{"compound": "Ba3Y", "space_group": "Fm-3m", "method": "DFT-PBEsol", "electronic density of states near the Fermi level (within about 0.2 eV) [states/eV per atom]": 1.223, "Fermi velocity averaged over the Fermi surface [10⁵ m/s]": 2.870, "direction-averaged Drude plasma frequency [eV]": 2.634, "⟨ρλ⟩ (orientational average) [10⁻¹⁶ Ω m²]": 25.39}
{"compound": "SrCaLa4In2N2", "space_group": "I4/mmm", "system": "+2.4% uniaxial strain along [110]", "method": "DFT-r2SCAN", "lattice parameter a [Å]": 7.324, "c-axis lattice parameter [Å]": 10.16, "calculated density [g/cm^3]": 5.737, "mean distance to the closest neighbouring atom [Å]": 2.757, "shortest Ca nearest-neighbour distance [Å]": 2.467, "first-shell Ca bond distance (max.) [Å]": 2.467}
{"compound": "YSc2AlN4", "space_group": "R-3m", "system": "+0.8% biaxial strain in the (10-10) plane", "method": "DFT-HSE06", "computed E_g [eV]": 1.2}
{"compound": "CdI2-type HfSe2", "system": "+2% uniaxial strain along [0001], other dimensions held", "expt.": "unstrained HfSe2 (1T octahedral layered, P-3m1): band gap 1.13 eV", "method": "HSE06+D3(BJ)", "computed E_g [eV]": 1.2}
{"compound": "ordered GaSi0.25Ge0.75P", "space_group": "Cm", "method": "PET-MAD-S 1.6 (machine-learned potential)", "enthalpy of formation [eV atom⁻¹]": -0.3}
{"compound": "Co5Al", "space_group": "Cmmm", "method": "DFT-PBEsol", "lowest zone-centre optic mode frequency (negative when imaginary) [1/cm]": 154.8}
{"compound": "ZnZrF6", "space_group": "R-3", "method": "HISS", "mean atomic volume [A^3/atom]": 16}
{"compound": "In5N2AsSb2", "space_group": "Cm", "method": "HISS", "computed E_g [eV]": 0.0}